First-principles data

With DFT-PBE, we obtain for niobium carbide (NbC) (space group P6̄m2, hexagonal) (on the lattice of WC) a resistivity times mean free path, ρλ (in the basal plane) of 6.508 10⁻¹⁶ Ω m² and a resistivity times mean free path, ρλ (along c) of 7.087 10⁻¹⁶ Ω m². With DFT-PBEsol, we obtain for magnesium zinc oxide (Mg₂ZnO₃) (space group P3̄m1, trigonal) an energy of formation of -2.3 eV/atom. With RPBE, we obtain for fcc Al (+1% uniaxial strain along [110]) a volume of 17 Å³/atom. Experimentally, unstrained Al (Fm-3m) has a volume of 16.41 Å³/atom (diffraction). Calculations on ZnSiN2 (space group R-3m) with PET-OMat-S (machine-learned potential) (remark: without LO-TO splitting) yield a top optical phonon of 709 cm-1. With DFT-PBE, we obtain for AlB2-type B₂Sc a lowest optical phonon at the zone centre (negative if imaginary) of 415.3 cm⁻¹. With PET-OMAD-S (machine-learned potential), we obtain for lithium gallium germanide (LiGaGe) (space group P6₃mc, hexagonal) a volume of 17 Å³/atom. As measured, it has a volume of 17.07 Å³/atom (diffraction). With DFT-PBE, we obtain for the Ti-Al compound TiAl₂ (space group Cmcm, orthorhombic) a volume of 16 Å³/atom. When TiAl2 (Cmmm) is measured, the volume is 16.09 Å³/atom (diffraction). Calculations on niobium tungsten silicide (NbWSi₄) (space group P4/mmm, tetragonal) with DFT-r2SCAN (remark: doubtful) yield a Drude plasma energy (along c) of 2.313 eV. Calculations on palladium ruthenium germanide (PdRuGe) (space group F4̄3m, cubic) with DFT-PBE yield a volume of 16 Å³/atom. Calculations on magnesium beryllium selenide (MgBeSe₂) (space group P3m1, trigonal) with PET-OMAD-S (machine-learned potential) yield a volume of 21 Å³/atom. Calculations on hafnium vanadium nitride (Hf₃VN₄) (space group P4/mmm, tetragonal) with DFT-r2SCAN yield a net moment of 0.3 μB/atom. Calculations on T2-Al₂C₂Mg (at 8 GPa) with DFT-PBE yield a hole mass (harmonic mean over directions) of 0.613 m_e. Calculations on B2 AlRh (space group Pm3̄m, cubic) (at 6 GPa) with rev-vdW-DF2 yield a volume of 13 Å³/atom. Calculations on Ca₄O₃S (space group Pm3̄m, cubic) with DFT-PBEsol yield a mean electron mass of 0.49 m_e. With SCAN, we obtain for rhombohedral GeTe a calculated smallest direct gap of 0.489 eV. Calculations on GaAlBAs3 (space group P3m1) with PET-OMat-S (machine-learned potential) yield a bulk modulus of 75 GPa. With DFT-PBE, we obtain for CHf₄N₃ (space group Pm3̄m, cubic) a volume of 12 Å³/atom. Calculations on the Ti-Mo compound TiMo₂ (space group I4/mmm, tetragonal) with DFT-PBEsol yield a density of states within about 0.2 eV of the Fermi level of 0.765 states/eV per atom, a mean Fermi velocity of 5.041 10⁵ m/s, a shear modulus (Hill average) of 94.61 GPa, a Young's modulus (Hill average) of 246.8 GPa, an elastic constant C11 of 412.9 GPa and an elastic constant C12 of 107.5 GPa. With rev-vdW-DF2, we obtain for Si2GeSn (space group Pmm2) (+1.5% biaxial strain in the (001) plane) a lowest optical phonon at the zone centre (negative if imaginary) of 75.55 cm⁻¹. Calculations on cesium potassium iodide (CsKI₂) (space group P4/mmm, tetragonal) with PBEsol+D3 yield a calculated band gap of 3.6 eV. Calculations on cubic Rb₂Te (-3% uniaxial strain along [001], other dimensions held) with DFT-PBE yield a calculated band gap of 1.9 eV. In the lab, unstrained Rb2Te (phase not stated) shows a band gap of 3.3 eV. Calculations on AlInP2 (space group P-4m2) with GFN1-xTB (tight binding) yield an energy of mixing from InP and AlP in the F-43m structure of -193.2 meV/atom. Calculations on zinc-blende GaAs (space group F-43m) (+0.75% shear strain between [110] and [001]) with DFT-PBEsol (remark: without LO-TO splitting) yield a top optical phonon of 269 cm-1. Measurements on unstrained GaAs (F-43m) find a highest zone-centre phonon of 267.5 cm⁻¹ (zone-centre TO phonon). With DFT-PBE, we obtain for D03 AlCu₃ (+2.4% biaxial strain in the (001) plane) a density of states within about 0.2 eV of the Fermi level of 0.263 states/eV per atom and a mean Fermi velocity of 11.85 10⁵ m/s. With DFT-PBE, we obtain for cubic SeZn a volume of 24 Å³/atom. As measured, SeZn (F-43m) has a volume of 22.55 Å³/atom (diffraction). Calculations on c-AsB with DFT-PBEsol yield a bulk modulus of 141 GPa. When it is measured, the bulk modulus is 148 GPa (cubic). With DFT-PBEsol, we obtain for calcite CaCO3 (space group R-3c) an energy of formation of -2.4 eV/atom. As measured, it has a formation enthalpy of -1207 kJ/mol (trigonal). With DFT-PBEsol, we obtain for CHfNTi (space group P4/mmm, tetragonal) an elastic Debye temperature of 674.6 K. Calculations on tantalum niobium carbide (TaNbC₂) (space group P4/mmm, tetragonal) with TPSS yield a density of states within about 0.2 eV of the Fermi level of 0.335 states/eV per atom and a mean Fermi velocity of 8.582 10⁵ m/s. Calculations on cesium mercury bromide (CsHgBr₃) (space group Pm3̄m, cubic) with DFT-PBEsol yield a shear modulus (Hill average) of 9.76 GPa, a Young's modulus (Hill average) of 26.32 GPa, an elastic constant C11 of 46.71 GPa, an elastic constant C12 of 20.23 GPa, an elastic constant C44 of 7.94 GPa and a Poisson's ratio (Hill average) of 0.349. With DFT (LDA), we obtain for cesium potassium hydride (Cs₃KH₄) (space group Pm3̄m, cubic) a hole mass (harmonic mean over directions) of 0.494 m_e, a shear modulus (Hill average) of 8.54 GPa, a Young's modulus (Hill average) of 21.03 GPa, a highest zone-centre vibration of the computed cell of 596.5 cm⁻¹, a Poisson's ratio (Hill average) of 0.232 and a longitudinal speed of sound in a polycrystal of 2.671 km/s. With DFT-PBEsol, we obtain for 3C-CSi a shear modulus (Hill average) of 187.2 GPa, a Young's modulus (Hill average) of 438.4 GPa, an elastic constant C11 of 390.3 GPa, an elastic constant C12 of 137.8 GPa and an elastic constant C44 of 243.8 GPa. Measurements on CSi (F-43m) find a shear modulus of 168.3 GPa (β, cubic), a Young's modulus of 480 GPa (β, single crystal, whisker), a C11 of 390 GPa (cubic), a C12 of 132 GPa (give or take 10) and a C44 of 256 GPa (cubic).